DFT results

BN (boron nitride), substitutional silicon impurity at the boron site in a sheet, 1 out of 16
functional: MACE-MPA-0 (machine-learned potential)
energy of substitution: 2.4 eV

Ti3Pb, (0001) film, about 10 Å thick
functional: r2SCAN
remark: doubtful: the cells may be in different spin or electronic states, so their differences needn't come from the stated change
work function Φ: 4.3 eV

BiTeCl (P63mc), neutral Bi interstitial, under -1% of biaxial strain in the (0001) plane (on the ordered crystal's own axes), 24-atom cell
functional: HSE06
remark: doubtful
calculated largest Eg near the Fermi energy: 0.388 eV
experiment: BiTeCl (P63mc): band gap 0.77 eV (an absorption edge that doping may raise slightly, at 5 K, by infrared transmission, on thin flakes)

Al5CuS8 thiospinel, neutral sulfur-on-aluminum antisite defect (6-fold site), 28 atoms/cell
functional: PBE
mean outward NN displacement Δr around the defect: 0.097 angstrom
max. displacement of host atoms: 0.159 angstrom

Cu2InAlO4 (C2/m), (010) surface, 4.6 Å film
functional: WC
calculated smallest direct gap: 0.461 eV

GeSe2 (germanium diselenide) (I-42d), (1 1 0) slab, 6.4 Å slab
functional: PBE
nearest-neighbor distance averaged over all atoms: 2.318 angstrom
separation of the film's two opposite outermost atomic planes: 6.790 angstrom
minimum interatomic distance: 2.218 angstrom

ordered Sn0.125Ge0.875S0.125Se0.625Te0.25 (Pm)
functional: rev-vdW-DF2
formation energy from the elements: -0.2 eV per atom

Sc2Ni2In (P4/mbm), (100) surface, 10.6 Å film
functional: PET-OMat-S (machine-learned potential)
E_surf: 1.4 J m-2

Pt-Sn compound PtSn, (10-10)-cut slab, t ≈ 7 Å, outermost Sn atoms replaced with Pb
functional: optB88-vdW
work function Φ: 4.0 eV

tin titanium selenide (SnTiSe4), substitutional indium impurity at the tin site in a sheet, x_In = 25%
functional: PBE
density of electronic states g(E) within roughly 0.4 eV on either side of the Fermi level: 0.328 states/eV per atom

Fe-Cu-Ni compound Fe2CuNi (P4/mmm), (1 1 0) slab, 3.6 Å slab
functional: LDA
work function Φ: 4.6 eV

ordered Sn0.5Ge0.25Si0.25O2 (Imm2)
functional: PBEsol
B0: 208 GPa